DFT results

formula  space group  system  expt.  method  remark  result
η-AuSn₄  Ccce  under biaxial strain of -0.75% in the (010) plane  -  r2SCAN meta-GGA  -  theoretical energy band gap 0.00 eV
TiSiO₄  Cmmm  -  -  revPBE  -  hole conductivity effective mass (directional harmonic mean) 1.881 m_e
mercury zinc sulfide HgZnS₂  Cm  uniaxially strained by +3% along [010], zero transverse strain  -  SCAN  -  hole conductivity effective mass (directional harmonic mean) 0.309 m_e
Mo₂Se₃Te  P3m1  -  -  PBE+D3(BJ)  -  conduction-band effective mass 0.52 m_e
neodymium nickel aluminum germanide Nd₃Ni₂Al₂Ge  Cmcm  -  -  GGA-PBE  -  cell length a 4.208 Å; unit-cell parameter b 10.83 Å; unit-cell edge length c 15.02 Å
iron antimonide FeSb  P6₃/mmc  spin-polarized, FM  -  BLYP  -  DOS near EF (about ±0.4 eV) 1.232 states/eV per atom; spin polarization around the Fermi energy -51.11 %; largest on-site spin moment 2.092 Bohr magnetons
calcite-type AlBO₃  R3̄c  -  a = 4.464, c = 13.745 Å (diffraction)  GGA-PBEsol  -  calculated density 3.587 g/cm^3; average nearest-neighbour interatomic distance 1.491 Å; cell length a 4.475 Å; unit-cell edge length c 13.74 Å; mean bond length between the Al site and its 6 nearest neighbours 1.927 Å
sodium vanadium oxide Na₃VO₄  I4̄2m  under biaxial strain of +0.8% in the (001) plane  -  GGA-PBE  -  E_strain 0.303 meV per atom; mean in-plane stress σ∥ (positive = tensile) 0.403 GPa
WTaSe3Te  P3m1  -  -  DFT-LDA  -  DOS near EF (about ±0.2 eV) 0.628 states/eV per atom
β-SnSe  -  -  SnSe (Fm-3m): volume 27.27 Å³/atom (diffraction)  r²SCAN+rVV10  -  volume 26.5 Å^3/atom
Ag  Fm3̄m  -  -  PW91  doubtful  DOS near EF (about ±0.2 eV) 0.275 states/eV per atom
GeBiSbS4  R3m  -  -  DFT-LDA  -  lowest zone-centre optic mode frequency (negative when imaginary) 48.19 cm^-1
cubic AlP  -  -  band gap 2.52 eV (0 K, indirect)  PBE0@PBE  -  theoretical energy band gap 2.99 eV
indium gallium sulfide In₂GaS₃  -  freestanding sheet  -  GGA-PBEsol  -  valence band maximum below the vacuum level 6.24 eV
thallium iodide TlI  -  freestanding sheet, biaxial in-plane strain ε = +0.5%  -  r2SCAN meta-GGA  -  conduction-band effective mass 0.27 m_e
SiO₂  Fd3̄m  -  volume 15.04 Å³/atom (diffraction)  MACE-MPA-0 (machine-learned potential)  -  volume 17.3 Å^3/atom